First-principles data

Formula & Symmetry & Case & measured & Theory & V/N [Å³ per atom] \\
\hline
Fe$_{2}$NaS$_{4}$ & P2/m & - & - & GGA-PBE & 18.6 \\
beta-PbO2 & P42/mnm & - & volume = 13.87 Å³/atom (diffraction) & GGA-PBE & 15.4 \\
SnAlCr$_{4}$C$_{2}$ & P$\bar{6}$m2 & biaxial ε$_{∥}$ = -2.4%, (0001) plane & - & PET-OMat-S (machine-learned potential) & 11.7 \\
NiWMo2 & Cmm2 & +0.8% uniaxial strain along [100] & - & GGA-PBEsol & 14.3 \\
CrTa$_{4}$C$_{5}$ & R$\bar{3}$m & biaxial ε$_{∥}$ = -1%, (10$\bar{1}$0) plane & - & PET-OMat-S (machine-learned potential) & 10.6 \\
SiC & Imm2 & - & SiC (R3m): volume = 10.35 Å³/atom (diffraction) & PET-OMAD-S (machine-learned potential) & 10.6 \\
Tl & Fm-3m & - & Tl (P63/mmc): volume = 28.57 Å³/atom (297 K, diffraction) & PBE+D3(BJ) & 29.3 \\
CoPt & Pm-3m & - & CoPt (P4/mmm): volume = 13.34 Å³/atom (diffraction) & GGA-PBE & 13.7 \\